DFT results

half-Heusler lithium zinc arsenide (No. 216), at 1.5 GPa by HSE06 => theoretical band gap 1.65 eV; vs measured: LiZnAs (F-43m) at ambient pressure: band gap = 1.51 eV (300 K, optical absorption edge)
LaPtSi$_{3}$ (No. 107) by HSE06 => volume 18.2 Å³ per atom
CaV$_{2}$Ga$_{4}$ (No. 139) by PBEsol => formation energy -0.34 eV per atom
Ti$_{3}$MoWAl (No. 139) by PET-OMat-S (machine-learned potential) => shear modulus (Hill average) 29.54 GPa, Young's modulus (Hill average) 82.83 GPa, highest zone-centre vibration of the computed cell 314.2 cm⁻¹, energy of mixing from Ti3Mo2Al and Ti3W2Al in the P4/mmm structure 4.578 meV/atom, Poisson's ratio (Hill average) 0.402, longitudinal speed of sound in a polycrystal 4.842 km/s
AlSbO$_{4}$ (aluminum antimonate) (No. 4) by PBEsol+D3(BJ) (remark: doubtful: it includes the strain energy of another functional's geometry) => formation energy -1.86 eV per atom
B$_{4}$PAs$_{2}$Sb (No. 25) by PET-OMat-S (machine-learned potential) => volume 14.4 Å³ per atom
ZrCu$_{2}$Zn (No. 225) by r2SCAN => formation energy -0.25 eV per atom
Cu2ZnHfS4 (I-42m), +0.8% biaxial strain in the (001) plane by HSE06 => theoretical smallest direct gap 2.386 eV
Al$_{3}$B$_{2}$P$_{3}$As$_{2}$ (No. 160), -0.75% biaxial strain in the (0001) plane by HSE06 => lowest optical phonon at the zone centre (negative if imaginary) 68.63 cm⁻¹
stannite copper zinc silicon sulfide (No. 121) by PBEsol (remark: doubtful) => static dielectric constant 10.0
Ba$_{3}$As$_{2}$Sb (No. 189) by r2SCAN => formation energy -1.26 eV per atom
W$_{2}$MoRu (No. 225) by PBEsol => bulk modulus 311 GPa
CsLiSO4 (F-43m), on the lattice of CsLiSeO4 by r2SCAN+D4 => static dielectric constant 7.7
LiLu$_{2}$AuO$_{2}$Te$_{2}$ (No. 115) by PBEsol => shear modulus (Hill average) 36.23 GPa, Young's modulus (Hill average) 94.04 GPa, elastic constant C11 149.2 GPa, elastic constant C12 51.07 GPa, elastic constant C13 48.74 GPa
Mg$_{2}$Zn$_{3}$Se$_{4}$Te (No. 44), at 8 GPa by r2SCAN => static dielectric constant 7.7
Rb$_{2}$KTcO$_{4}$ (No. 82) by r2SCAN-L => electron effective mass 1.82 electron masses
MgYCuGa (No. 216) by r2SCAN => phonon-limited resistivity at 300 K 16.6 μΩ cm
InAlN2 (P3m1), +1.5% uniaxial strain along [0001], other dimensions held by PBEsol => mean distance to the nearest neighbour 1.965 Å, shortest distance from Al to its first shell of neighbours 1.881 Å, longest distance from Al to its first shell of neighbours 1.991 Å
V$_{4}$Fe$_{3}$Co$_{3}$Al$_{2}$ (No. 139) by optPBE-vdW => magnetic moment 0.36 μB per atom
Sr$_{2}$AgP (No. 166) by B1WC => theoretical smallest direct gap 1.307 eV
BaPtZn$_{2}$ (No. 166) by MACE-MPA-0 (machine-learned potential) => bulk modulus 49 GPa
GeSi2C2Sn (P3m1), +1.8% shear strain between [1-100] and [11-20] by PBEsol => electrons' mean free path at 300 K 9.579 nm
wurtzite gallium arsenide, -0.5% biaxial strain in the (11-20) plane by MS1 => energy relative to the unstrained cell 0.518 meV/atom, mean in-plane stress, positive in tension -0.807 GPa
CaZnP (No. 12), +1% uniaxial strain along [010] by r2SCAN => volume 21.2 Å³ per atom
BaPO$_{3}$ (No. 225) by vdW-DF2 (remark: doubtful) => hole mass (harmonic mean over directions) 1.123 m_e
Be$_{3}$Hg$_{2}$Se$_{3}$Te$_{2}$ (No. 8) by PBEsol => theoretical band gap 0.36 eV
AlB3P4 (R3m) by r2SCAN => lowest optical phonon at the zone centre (negative if imaginary) 112.3 cm⁻¹
SrPbCu2O2Te2 (P3m1) by r2SCAN+rVV10 => density of states within about 0.2 eV of the Fermi level 0.542 states/eV per atom
RbCeS$_{2}$ (No. 166), -1.2% uniaxial strain along [1-100] by MACE-MPA-0 (machine-learned potential) (remark: without LO-TO splitting) => highest zone-center phonon 232 cm⁻¹
Cu$_{2}$ZnSiSeSTe$_{2}$ (No. 8) by PBEsol (remark: doubtful: the gap is so narrow that the bands may be crossed or inverted) => theoretical band gap 0.13 eV
HfNb$_{4}$ (No. 12) by optB88-vdW => density of states within about 0.2 eV of the Fermi level 1.478 states/eV per atom
Na$_{2}$AlGaS$_{4}$ (No. 82) by PBEsol => theoretical band gap 3.06 eV